{"compound": "zinc-blende-type Al0.67Sc0.33N alloyed with Lu at a cation fraction of 8.33%", "system": "stress-free, one quasi-random Al28Sc16Lu4N48 cell", "method": "r2SCAN+rVV10", "remark": "not checked against measurements", "a-axis lattice parameter [Å]": 4.590}
{"compound": "layered hexagonal (held flat) GaN with Y on 33.3% of the cation sites", "system": "clamped to the wurtzite phase's (0001) plane at +1% biaxial strain, one quasi-random Ga32Y16N48 cell", "method": "DFT-LDA", "remark": "not checked against measurements", "a-axis lattice parameter [Å]": 3.401, "cell length c [Å]": 4.968}
{"compound": "germanium-doped ZrO2 in the polar Pca2_1 phase, Ge on 6.25% of cation sites", "system": "(111) film at -1% biaxial strain, one quasi-random Zr30Ge2O64 cell", "method": "GGA-PBEsol", "remark": "not checked against measurements", "a-axis lattice parameter [Å]": 5.266, "b [Å]": 5.007, "cell length c [Å]": 5.037}
{"compound": "Sn-substituted perovskite SrTiO3 (2 Sn on Ti sites per 8 formula units)", "system": "one quasi-random cell, stress-free, space group Cmc21, pseudocubic axes a ≤ b ≤ c", "method": "DFT-LDA", "remark": "not checked against measurements", "cell length a [Å]": 3.879, "lattice constant b [Å]": 3.899, "unit-cell dimension c [Å]": 3.899, "V/Z [Å^3]": 58.95, "⟨B–X–B⟩ angle (B = octahedral cation, X = bridging anion) [deg]": 166.8, "max(abs(α − 90°), abs(β − 90°), abs(γ − 90°)) [deg]": 0.3}
{"compound": "polar o-HfO2 co-doped with cation-site V (3.12%) and anion-site N (1.56%)", "system": "stress-free, one quasi-random Hf31VO63N cell", "method": "r2SCAN+rVV10", "remark": "not checked against measurements", "a-axis lattice parameter [Å]": 5.236, "b [Å]": 5.008, "cell length c [Å]": 5.039}
{"compound": "perovskite CaTiO3", "system": "(110) film at +2% biaxial strain, space group Pna21, pseudocubic axes a ≤ b", "method": "DFT-LDA", "remark": "not checked against measurements", "cell length a [Å]": 3.766, "lattice constant b [Å]": 3.766, "unit-cell dimension c [Å]": 3.842, "V/Z [Å^3]": 54.46, "⟨B–X–B⟩ angle (B = octahedral cation, X = bridging anion) [deg]": 153.1, "max(abs(α − 90°), abs(β − 90°), abs(γ − 90°)) [deg]": 2.3}
{"compound": "B2 ScAg", "space_group": "Pm-3m, #221", "method": "GGA-PBEsol", "a-axis length [Å]": 3.383, "experiment": "a = 3.412 Å (experimental lattice constant quoted from earlier work)"}
{"compound": "ferroelectric orthorhombic (Pca2_1) Hf0.5Zr0.5O2 with 1.56% uncompensated oxygen vacancies (per O site)", "system": "stress-free, one quasi-random Hf16Zr16O63 cell", "method": "r²SCAN", "remark": "not checked against measurements", "a-axis lattice parameter [Å]": 5.264, "b [Å]": 5.052, "cell length c [Å]": 5.070}
{"compound": "polar o-HfO2 co-doped with cation-site Sc (3.12%) and anion-site F (1.56%)", "system": "stress-free, one quasi-random Hf31ScO63F cell", "method": "HSE", "remark": "not checked against measurements", "a-axis lattice parameter [Å]": 5.244, "b [Å]": 5.034, "cell length c [Å]": 5.064}
{"compound": "Au2PbP2 (gold lead phosphide)", "space_group": "Cmcm, #63", "system": "axes a < c < b", "method": "r²SCAN", "a-axis length [Å]": 3.283, "lattice constant b [Å]": 11.444, "cell length c [Å]": 11.265, "experiment": "a = 3.236, b = 11.371, c = 11.218 Å (diffraction, on the paper's own axes)"}
{"compound": "AlN with 8.33% cation-site Nd doping in the layered-hexagonal (h-BN-type) phase, layers held planar", "system": "stress-free, one quasi-random Al44Nd4N48 cell", "method": "DFT-LDA", "remark": "not checked against measurements", "a-axis lattice parameter [Å]": 3.346, "cell length c [Å]": 4.255}
{"compound": "rutile-phase TiO2 with 1 substitutional Si on the Ti sublattice per 8-formula-unit supercell", "system": "(001) film at +2% biaxial strain, space group C2, the ideal rutile cell's axes a ≤ b", "method": "DFT-LDA", "remark": "not checked against measurements", "cell length a [Å]": 4.596, "lattice constant b [Å]": 4.596, "unit-cell dimension c [Å]": 2.862, "V/Z [Å^3]": 30.23, "max(abs(α − 90°), abs(β − 90°), abs(γ − 90°)) [deg]": 0.1}
{"compound": "polar orthorhombic HfO2 whose cation sites are 3.12% Y and 3.12% Sc, with 1.56% of the O sites vacant to compensate", "system": "stress-free, one quasi-random Hf30YScO63 cell", "method": "GGA-PBEsol", "remark": "not checked against measurements", "a-axis lattice parameter [Å]": 5.231, "b [Å]": 5.028, "cell length c [Å]": 5.063}
{"compound": "AlN with 4.17% cation-site Gd doping in the layered-hexagonal (h-BN-type) phase, layers held planar", "system": "stress-free, one quasi-random Al46Gd2N48 cell", "method": "GGA-PBEsol", "remark": "not checked against measurements", "a-axis lattice parameter [Å]": 3.332, "cell length c [Å]": 4.205}
{"compound": "wurtzite AlN with In on 25% of the cation sites, with the dopants confined to every second basal plane", "system": "stress-free, Al36In12N48 cell", "method": "r2SCAN+rVV10", "remark": "not checked against measurements", "a-axis lattice parameter [Å]": 3.205, "cell length c [Å]": 5.193}
{"compound": "rutile-structured TiO2 with 2 lanthanum substituted for titanium and 1 missing oxygen atom per 16 formula units", "system": "lowest arrangement found, stress-free, space group P1, the ideal rutile cell's axes a ≤ b", "method": "GGA-PBEsol", "remark": "not checked against measurements; the rutile cell is partly reconstructed; the rutile cell can't hold a distortion that may lower it", "cell length a [Å]": 4.669, "lattice constant b [Å]": 4.728, "unit-cell dimension c [Å]": 3.097, "V/Z [Å^3]": 34.03, "max(abs(α − 90°), abs(β − 90°), abs(γ − 90°)) [deg]": 5.1}
{"compound": "Ruddlesden-Popper Sr2TiO4 with 2 K for Sr and 2 Ta for Ti in 4 formula units", "system": "lowest arrangement found, stress-free, space group Cm, the ideal Ruddlesden-Popper cell's axes a ≤ b", "method": "GGA-PBEsol", "remark": "not checked against measurements; its symmetry isn't settled", "cell length a [Å]": 3.928, "lattice constant b [Å]": 3.928, "unit-cell dimension c [Å]": 12.729, "V/Z [Å^3]": 98.22, "⟨B–X–B⟩ angle (B = octahedral cation, X = bridging anion) [deg]": 174.4, "max(abs(α − 90°), abs(β − 90°), abs(γ − 90°)) [deg]": 0.1}
{"compound": "GaN (wurtzite), Mg content 25% and Ti content 25% of cation sites", "system": "stress-free, one quasi-random Ga24Mg12Ti12N48 cell", "method": "DFT-LDA", "remark": "not checked against measurements", "a-axis lattice parameter [Å]": 3.231, "cell length c [Å]": 5.119}
{"compound": "LuAu4 intermetallic", "space_group": "I4/m, #87", "method": "r²SCAN", "a-axis length [Å]": 6.702, "cell length c [Å]": 4.127}
{"compound": "Zr5Sn3P (zirconium tin phosphide)", "space_group": "P6_3/mcm, #193", "method": "r²SCAN", "a-axis length [Å]": 8.599, "cell length c [Å]": 5.959}
{"compound": "polar orthorhombic (Pca21) Hf0.5Zr0.5O2 with Ni on 9.38% of the cation sites and compensating vacancies on 4.69% of the O sites", "system": "stress-free, one quasi-random Zr15Hf14Ni3O61 cell", "method": "GGA-PBEsol", "remark": "not checked against measurements", "a-axis lattice parameter [Å]": 5.206, "b [Å]": 5.026, "cell length c [Å]": 5.055}
{"compound": "zinc-blende-type GaN alloyed with La at a cation fraction of 4.17%", "system": "stress-free, one quasi-random Ga46La2N48 cell", "method": "r²SCAN", "remark": "not checked against measurements", "a-axis lattice parameter [Å]": 4.543}
{"compound": "anatase TiO2 with 1 Ba for Ti and 2 Ta for Ti in 16 formula units", "system": "lowest arrangement found, stress-free, space group P1, the ideal anatase cell's axes a ≤ b", "method": "DFT-LDA", "remark": "not checked against measurements", "cell length a [Å]": 3.753, "lattice constant b [Å]": 3.767, "unit-cell dimension c [Å]": 10.153, "V/Z [Å^3]": 35.87, "max(abs(α − 90°), abs(β − 90°), abs(γ − 90°)) [deg]": 1.4}
{"compound": "La-doped ferroelectric orthorhombic HfO2 (Pca2_1) with 12.5% of the cations substituted, the dopants clustered on neighboring sites and charge-compensating vacancies on 3.12% of the O sites", "system": "stress-free, Hf28La4O62 cell", "method": "DFT-LDA", "remark": "not checked against measurements; the polar phase is strongly distorted", "a-axis lattice parameter [Å]": 5.189, "b [Å]": 5.071, "cell length c [Å]": 5.121}